Simulation summary

Crystal & Space group & Case & experiment & Functional & Calculated direct band gap [eV] \\
\hline
Ru2GeSi & P2_1, No. 4 & - & RuSi0.5Ge0.5 (alloy, P213): band gap = 0.2 eV (electrical transport) & rSCAN & 0.351 \\
Lu2Si3N4O3 (100) surface & P-42_1m, No. 113 & 3.8 Å thick film & - & PBE & 2.469 \\
MgZnO2 & Pmn21 & (100) surface, 8.2 Å film & MgZnO2 (alloy, P63mc): band gap = 4.5 eV (film) & HSE06@PBE & 3.943 \\
MgCdS2 & P3m1, No. 156 & - & - & HSE06@PBE & 3.095 \\
MgZn2S3 & P3m1 & (11-20) surface, 5.8 Å film & - & HSE06 & 3.836 \\
4H-SnS2 & P6_3mc, No. 186 & nanosheet, number of layers: 2 & bulk SnS2 (CdI2 type (C6), P-3m1): smallest direct gap = 2.88 eV (direct transition, optical absorption) & HSE06@PBE & 2.450 \\
4H-SiC (10-10) surface & - & 8.0 Å slab, dangling bonds saturated with H & bulk SiC (cubic, F-43m): smallest direct gap = 6.0 eV (300 K) & HSE06 & 3.779 \\
MgSiO3 (001) surface & C2/m, No. 12 & 11.1 Å thick film & bulk MgSiO3 (enstatite, Pbca): band gap = 8.8 eV (300 K, normal-incidence specular reflectance) & HSE06@PBE & 4.321 \\